Simulation summary

La3ZnN3 in P4/mmm by HSE06 hybrid DFT => density of states N(E) averaged over approximately EF ± 0.2 eV 0.318 states/eV per atom
ceria (CeO2) in Fm-3m, -0.75% uniaxial strain along [001] by DFT (PBEsol) (remark: without LO-TO splitting) => ω_max(Γ) 447 1/cm [experiment: unstrained CeO2 (cubic fluorite, Fm-3m): highest zone-centre phonon 464 cm⁻¹ (ceramic, 300 K, Raman scattering)]
Cs2CaCd2S4 in C2/m, +2.4% uniaxial strain along [100] by r2SCAN meta-GGA => lowest optical-branch frequency at the BZ center (negative for an imaginary mode) 40.29 1/cm, relative permittivity εr (electronic contribution, averaged over directions) 4.214, n∞ (orientational average) 2.053
ordered Ba₂ZnSb₁.₅P₀.₅ in Cm by DFT (PBEsol) => polycrystalline transverse sound velocity 1.827 km s⁻¹, Debye temperature from elastic constants 189.4 K
In₂GaAsSb₂ in P3m1, under biaxial strain of -0.75% in the (0001) plane by SevenNet-0+D3(BJ) (machine-learned potential) => strain energy per atom 0.685 meV atom⁻¹, mean in-plane stress (negative in compression) -0.484 GPa
coesite (SiO₂) in C2/c, under biaxial strain of -1% in the (010) plane by Vashishta (force field) => strain energy per atom 0.773 meV atom⁻¹, mean in-plane stress (negative in compression) -1.066 GPa
Zn2Sn2As3Sb in C2, -1.6% biaxial strain in the (001) plane by SG4 => volume 25.9 Å3/atom
SrYAuS₃ in Cmcm by r2SCAN meta-GGA => volume 22.9 Å3/atom
ordered Sc₀.₇₅In₀.₂₅N in P4/mmm, +0.5% [001] uniaxial strain by r2SCAN meta-GGA => volume 11.8 Å3/atom
NiPt₃Al₈ in Pm-3m by BEEF-vdW => density of states N(E) averaged over approximately EF ± 0.4 eV 0.414 states/eV per atom, Hill shear modulus 39.63 GPa, Young's modulus (Voigt–Reuss–Hill average) 107.2 GPa, highest phonon frequency at q = 0 for the cell used in the calculation 321.0 1/cm, ΔH_mix relative to PtAl₂ (Fm-3m) and NiAl₂ (Fm-3m) 2.880 meV atom⁻¹, VRH Poisson's ratio 0.352
ScPtNiZn in F222 by DFT (PBEsol) => density of states N(E) averaged over approximately EF ± 0.4 eV 0.414 states/eV per atom
LaPtNiSn in R3m by r2SCAN meta-GGA => e-ph resistivity at room temperature (I ∥ ab) 18.25 micro-ohm cm, c-axis electron-phonon resistivity at room temperature 74.97 micro-ohm cm, EPC constant λ 0.470, average distance an electron travels between collisions at room temperature 6.373 nm
CaNi₄S₄O₄ in C2/m by r2SCAN meta-GGA => polycrystalline transverse sound velocity 2.849 km s⁻¹, Debye temperature from elastic constants 400.6 K
Ba3CaTe4 in Cmmm by optB88-vdW => bulk modulus 32 GPa
ordered In₀.₅Al₀.₂₅Ga₀.₂₅As₀.₅Sb₀.₅ in Pm, under biaxial strain of +1.5% in the (001) plane by r2SCAN meta-GGA => strain energy per atom 4.578 meV atom⁻¹, mean in-plane stress (negative in compression) 1.679 GPa
RuPt₃ in Pmmm by r2SCAN meta-GGA => volume 14.9 Å3/atom
monoclinic Cu₂SiS₃, uniaxial strain ∥ [001]: +3.6%, transverse dimensions constant by HSE06 hybrid DFT => theoretical energy band gap 2.18 eV [experiment: unstrained Cu2SiS3 (Cc): band gap 2.56 eV (powder)]
ordered Cd₀.₇₅Hg₀.₂₅S₀.₅Se₀.₅ in R3m, under biaxial strain of +1% in the (10-10) plane by r2SCANh => theoretical Eg^dir 1.081 eV, strain energy per atom 1.274 meV atom⁻¹, mean in-plane stress (negative in compression) 0.754 GPa
H₂Pb₂SOI₂ in Cm by vdW-DF2 => theoretical energy band gap 1.86 eV
VPtAl in F-43m by r2SCAN meta-GGA => theoretical density 9.042 g/cm³, average nearest-neighbor distance 2.535 Å, a-axis length 5.853 Å, avg. NN distance at the V site (4 neighbors) 2.535 Å
TiV₂Ga₃ in Cmmm, +2.4% [010] uniaxial strain by r2SCAN+SOC => volume 14.3 Å3/atom
B2 LaIn by MACE-MPA-0 (machine-learned potential) => volume 30.9 Å3/atom
chalcopyrite-type ZnGeP₂, under biaxial strain of +3.6% in the (001) plane by GW (G0W0@r2SCAN) => theoretical energy band gap 1.50 eV [experiment: unstrained ZnGeP2 (chalcopyrite, I-42d): band gap 2.2 eV (298 K)]
ordered Ta₀.₅Nb₀.₅W₀.₅Mo₀.₅ in F-43m by DFT (PBEsol) => resistivity ρ at 300 K 4.2 micro-ohm cm